Formula  Space group  System  lab value  Method  Remark  Result
InAlPBi  Pm  Se substituting for Bi (next to 1 Al and 3 In), 1 in 8  -  DFT-LDA  -  calculated gap between filled and empty levels 0.000 eV
cubic Au (111)  Fm-3m  4.7 Å film  work function = 5.31 eV ((111) face)  GGA-PBE  -  work function 5.3 eV
orthorhombic PbTi3O8  Cmmm  neutral V_{O} center (next to 1 O, 1 Pb and 2 Ti), 24-atom cell  -  GGA-PBE  -  calculated widest gap near the Fermi level 1.631 eV; calculated gap between filled and empty levels 1.631 eV
rhombohedral Au2In3Sn  R-3m  -  -  r²SCAN  -  density of states within about 0.4 eV of the Fermi level 0.311 states/eV per atom
monoclinic In2GaN3  Pm  neutral Ga_{i} center, 24-atom cell  -  GGA-PBEsol  -  calculated gap between filled and empty levels 0.000 eV
orthorhombic WMoSe4  Pmma  atomically thin sheet, 3 layers  -  PBE+D3(BJ)  -  ionization potential 4.9 eV
monoclinic In6Al2N7As  Cm  Pb_{In} center (site 5 of 6), 1 in 12  -  DFT-LDA  doubtful: it includes the strain energy of another functional's geometry  substitution energy 2.0 eV
orthorhombic PbBr2  Pnma  atomically thin sheet, 1 layer  -  r2SCAN+rVV10  -  electron affinity 4.1 eV
cubic Ba2CaMoO6 (110)  Fm-3m  8.9 Å film  -  GGA-PBEsol  -  ionization potential 5.2 eV
Te  P3121  (0001) surface, 6.0 Å film  Te (P3121): ionisation energy = 4.9 eV (photoemission threshold)  r2SCAN+D3(BJ)  -  ionization potential 5.8 eV
trigonal MgHgZnTe3  P3m1  neutral Te_{Zn} center, 24-atom cell  -  HSE06@PBE  -  calculated widest gap near the Fermi level 0.921 eV; calculated gap between filled and empty levels 0.921 eV
tetragonal Li2AgSn2 (001)  I41/amd  5.0 Å film  -  GGA-PBEsol  -  mean distance to the nearest neighbour 2.702 Å; distance between the film's outermost nuclei 3.313 Å; shortest distance between two atoms 2.626 Å